HfTi4C4P (I4/mmm) was studied in DFT (PBEsol), where its volume equals 11.7 Å³/atom.
Cu2KNaRb2Sb2 (No. 6) was studied in PET-OMat-S (machine-learned potential), where its volume equals 33.4 Å³/atom.
ordered CaAl1.5Ga2.5 (No. 38) ((010) plane strained biaxially by +2%) was studied in DFT (PBEsol), where its volume equals 20.7 Å³/atom.
PbSiGe2 (Pmm2) (+1.5% biaxial strain in the (001) plane) was studied in DFT (r2SCAN), where its volume equals 26.6 Å³/atom.
V3Al (P4/mmm) was studied in DFT (LDA), where its volume equals 13.2 Å³/atom.
CH8AsN3O4 (No. 14) (at p = 8 GPa) was studied in r2SCAN+D3(BJ), where its volume equals 7.3 Å³/atom. Measurements on CH8AsN3O4 (P21/c) at ambient pressure find a volume of 9.58 Å³/atom (295 K, diffraction).
BaSi2 (No. 212) (at p = 1.5 GPa) was studied in DFT (PBEsol), where its volume equals 24.2 Å³/atom. As measured, BaSi2 (P-3m1) at ambient pressure has a volume of 25.20 Å³/atom (diffraction).
ordered K0.2Na0.8Cl (No. 71) was studied in DFT (PBEsol), where its volume equals 23.8 Å³/atom.
CoNiSi2Zr2 (No. 12) (-0.75% [100] uniaxial strain) was studied in PET-OMat-S (machine-learned potential), where its volume equals 14.9 Å³/atom.
Within PET-MAD-S 1.6 (machine-learned potential), Pd5Cu4 (I4/mmm) (+1% biaxial strain in the (100) plane) is found to have a volume of 13.6 Å³/atom.
Within DFT (LDA), hexagonal close-packed Al (-0.8% [0001] uniaxial strain) (remark: doubtful: the k-mesh, or the interpolation on it, may be too coarse) is found to have a volume of 15.8 Å³/atom. Experimentally, unstrained Al (Fm-3m) has a volume of 16.60 Å³/atom (diffraction).
Within DFT (r2SCAN), Pb7S3Se3Te (No. 160) ((0001) plane strained biaxially by -2%) is found to have a volume of 28.4 Å³/atom.
Au2NiSn4 (No. 166) was studied in DFT (PBEsol), where its volume equals 21.6 Å³/atom.
Ag7Bi3 (C2/m) was studied in SevenNet-0 (machine-learned potential), where its volume equals 22.4 Å³/atom.
Within hybrid DFT (HSE06), NTi6Y2 (No. 164) (at p = 4.5 GPa) is found to have a volume of 17.9 Å³/atom.
Within PET-OMAD-S (machine-learned potential), Ag4Hg2Sn2SeS3Te4 (Cm) is found to have a volume of 28.6 Å³/atom.